Calculated properties

Task: estimate the GFN1-xTB (tight binding) result for graphite (C) (space group P63/mmc).
Answer: average volume per atom 9 Å3/atom
In experiments on it, the volume is 8.82 Å³/atom (diffraction).

Task: estimate the GGA-PBEsol result for GaY3O6 (space group Cmc2_1) (under uniaxial strain of +1% in the [001] direction, other dimensions fixed).
Answer: total energy per atom referenced to zero strain 1.086 meV per atom and uniaxial tensile stress (negative in compression) 3.012 GPa